Computed values

compound, symmetry, system, theory, cell volume per atom [Å3/atom], experiment
MgGeN2, R-3m, -, GGA-PBEsol, 9, -
TaNb, Pm-3m, -, GGA-PBEsol, 18, -
cubic GaSb, -, -, r²SCAN, 29, -
zinc blende CdTe, -, "ε_[110] = +1.6%, uniaxial", PBEsol+D3, 33, unstrained CdTe (F-43m): volume 34.01 Å³/atom (diffraction)
graphite (C), P6_3/mmc, (0001) plane strained biaxially by +2.4%, r²SCAN+rVV10, 9, unstrained C (P63/mmc): volume 8.82 Å³/atom (diffraction)
B1 BaTe, -, "ε_[110] = -0.75%, uniaxial", PBE+D3(BJ), 42, unstrained BaTe (Fm-3m): volume 42.62 Å³/atom (diffraction)
YKO2, R-3m, -, PET-OMAD-S (machine-learned potential), 16, -
fluorite-type CoSi2, -, "ε_[001] = +0.75%, uniaxial", r²SCAN, 13, unstrained CoSi2 (Fm-3m): volume 12.87 Å³/atom (diffraction)
anatase TiO2, I41/amd, -1% biaxial strain in the (001) plane, GGA-PBEsol, 11, unstrained TiO2 (I41/amd): volume 11.36 Å³/atom (diffraction)
B2 RuZr, Pm-3m, -, GGA-PBE, 17, volume 17.21 Å³/atom (diffraction)
rock salt TiN, -, -, SevenNet-l3i5 (machine-learned potential), 10, volume 9.49 Å³/atom (diffraction)
NaTl-type LiZn, Fd-3m, -, r²SCAN, 14, volume 15.14 Å³/atom (diffraction)